Calculated properties

| Crystal | Symmetry | Method | E_form [eV/atom] | experiment |
|---|---|---|---|---|
| Mg2 O4 Si1 | P-3m1 | r²SCAN | -3.0 | Mg2 O4 Si1 (Pnma): formation enthalpy = -2177 kJ/mol (298 K, Kubaschewski's thermochemical tables) |
| C4 Mo1 Si1 Ti2 | P3m1 | GGA-PBEsol | 0.0 | - |